Within DFT-PBEsol, the (110) surface plane of rock-salt NiO (8.7 Å film) (remark: doubtful: the cells may be in different spin or electronic states, so their differences needn't come from the stated change) is found to have a magnetic moment of 0.1 μB/atom. ScF3 (R-3c) was studied in PET-MAD-S 1.6 (machine-learned potential), where its formation energy equals -4.3 eV/atom. In experiments on ScF3 (Pm-3m), the formation enthalpy is -389.4 kcal/mol (298 K). Within RPBE, La2YAlO6 (P2_1) is found to have a hole mass (harmonic mean over directions) of 1.855 m_e. The (110) surface plane of ZrTaC2 (P4/mmm) (6.9 Å film) was studied in DFT (LDA) (remark: doubtful: it includes the strain energy of another functional's geometry), where its surface energy equals 1.8 J/m2. Within DFT-r2SCAN, neutral antisite antimony on the arsenic sublattice (next to 3 Ga and 1 In) in ordered In0.25Ga0.75As0.5Sb0.5 (P3m1) (under +1.6% of biaxial strain in the (0001) plane, 32-atom cell, from the pure elements) (remark: doubtful: it includes the strain energy of another functional's geometry) is found to have a formation energy of 0.0 eV. Within DFT-PBEsol, the (100) surface plane of BiCuSeO (P4/nmm) (5.8 Å film) is found to have a work function of 4.1 eV. Within DFT-PBEsol, Si3GeSn2 (Imm2) is found to have an elastic Debye temperature of 349.9 K. Within PBE+D3(BJ), molybdenum-site iron (site 3 of 4) in ordered MoS1.25Se0.75 (P3m1) (1 in 12) is found to have a net spin moment of the cell of 1.998 μB and a largest spin moment on one atom of 1.260 μB. LuLaPt2Bi2 (R3m) was studied in DFT-PBE, where its density of states within about 0.4 eV of the Fermi level equals 0.105 states/eV per atom. Within r²SCAN+rVV10, the (001) surface plane of rock-salt ZrN (9.1 Å film) is found to have a computed band gap of 0.0 eV. Experimentally, bulk ZrN (Fm-3m) has a band gap of 0 eV (a metal, no gap). Within rev-vdW-DF2, NiPt3O8 (P-3m1) is found to have a highest zone-centre vibration of the computed cell of 591.5 cm⁻¹, an energy of mixing from NiO2 and PtO2 in the P-3m1 structure of 15.59 meV/atom and a hole mass (harmonic mean over directions) of 2.424 m_e. The (100) surface plane of NiZnGa4 (C2/m) (13.3 Å film) was studied in DFT-PBEsol, where its surface energy equals 0.9 J/m2.